At the r²SCAN level, cubic LiSn (space group No. 221) shows a crystal density of 5.20 g/cm3, a cohesive energy of 2.72 eV per atom and a Fermi-level density of states of 0.30 per eV per atom.
According to r²SCAN, rhombohedral Na2TlBiSe4 (space group No. 166) (remark: without LO-TO splitting) has a highest-frequency Γ mode without LO–TO splitting of 198 1/cm.
According to r2SCAN, static, by perturbation theory, tetragonal Li2Zn2Ga3P5 (space group No. 119) has a static Kurtz–Perry effective NLO coefficient d_KP of 56.67 pm/V and a maximum static SHG coefficient for parallel polarizations of 77.43 pm/V.
At the PBEsol with the coupling to phonons level, tetragonal ThBiSb (space group No. 139) shows an electronic specific heat coefficient γ of 3.02 mJ/(mol K²).
According to r²SCAN, tetragonal LiHg2Sn (space group No. 123) has a crystal density of 9.94 g/cm3, a cohesive energy of 1.56 eV per atom and a Fermi-level density of states of 0.34 per eV per atom.
According to r²SCAN, ThCr2Si2-type LaCo2Si2 (space group No. 139) has a maximum on-site magnetic moment of 0.75 μB, a magnetization of 0.00 T, an abs(P(E_F)) of 0.0 % and a ferromagnetic stabilization energy relative to the lowest competing magnetic order of -26 meV per magnetic atom.
According to HSE06, orthorhombic ZnP2 (space group No. 33) has a calculated minimum vertical gap between the valence and conduction bands of 2.55 eV. In the lab, ZnP2 (P43212) shows a smallest direct gap of 2.46 eV (at an unstated temperature).
At the isotropic Eliashberg theory in PBEsol level, antiperovskite La3SnC shows an isotropic Migdal–Eliashberg critical temperature of 5.6 K.